Simulation summary

Y2MgSiSe6 (space group R-3) | SevenNet-l3i5 (machine-learned potential) | average volume per atom: 25.1 Å³/atom
Sn2Co4Ru3 (space group P-3m1) | PET-OMat-S (machine-learned potential) (remark: not the ground state) | average volume per atom: 14.1 Å³/atom
Pt5Co2Fe (space group Cmmm) | PBEsol | average volume per atom: 13.6 Å³/atom
Ca2BiNbO6 (space group C2/m), -1% uniaxial strain along [010] | r2SCAN | average volume per atom: 13.9 Å³/atom
Au6In5Bi (space group R32), +3% uniaxial strain along [1-100] | HSE12 | average volume per atom: 23.0 Å³/atom
TaHfSe3Te (space group P3m1) | vdW-DF2 | average volume per atom: 28.3 Å³/atom
In3As2Sb (space group P-3m1) | PBEsol | average volume per atom: 24.2 Å³/atom
GaSF (space group P3m1), at p = 0.5 GPa | MACE-MPA-0+D3(BJ) (machine-learned potential) | average volume per atom: 20.1 Å³/atom
Al5In2P6As (space group R3m) | PET-OMAD-S (machine-learned potential) | average volume per atom: 22.1 Å³/atom
Ir13Mn3 (space group Amm2) | r2SCAN (remark: not the ground state) | average volume per atom: 14.1 Å³/atom
Ni3Pt2B2 (space group C2/m) | r2SCAN | average volume per atom: 10.5 Å³/atom
Cu4CdMg2O7 (space group R3m) | MACE-MPA-0 (machine-learned potential) | average volume per atom: 12.5 Å³/atom
beta-cristobalite SiO2 (space group I-42d) | r2SCAN | average volume per atom: 15.0 Å³/atom; vs experimental value: SiO2 (P3121): volume 12.58 Å³/atom (diffraction)
CuAuSe (space group Cmcm) | SOGGA11 | average volume per atom: 20.2 Å³/atom
Co2Pd2Cu3 (space group Imm2), +2% uniaxial strain along [100] | PBEsol | average volume per atom: 12.2 Å³/atom
Al2Ga2NAs3 (space group P3m1) | GFN1-xTB (tight binding) | average volume per atom: 20.1 Å³/atom
TiMgF6 (space group P-31c), uniaxially strained by +3% along [0001] | PBEsol | average volume per atom: 12.7 Å³/atom
AlCs2F6 (space group P-3m1), at p = 15 GPa | LDA | average volume per atom: 12.5 Å³/atom
TiRu6Si5 (space group Cmmm), +1% uniaxial strain along [010] | HSE06 | average volume per atom: 12.5 Å³/atom
Sn6Ru5Co (space group C2/m), (001)-plane biaxial strain: -1.2% | CHGNet 0.3.0 (machine-learned potential) | average volume per atom: 19.4 Å³/atom
Ag3TlTiS4 (space group P-43m) | PET-OMAD-S (machine-learned potential) | average volume per atom: 24.7 Å³/atom
ZrInN2 (space group P4/mmm) | r2SCAN | average volume per atom: 12.7 Å³/atom
Ni2Co3Mo5 (space group Cm), at p = 10 GPa | r2SCAN+rVV10 | average volume per atom: 12.3 Å³/atom
TaMoO5 (space group P4/nmm) | PBEsol | average volume per atom: 13.9 Å³/atom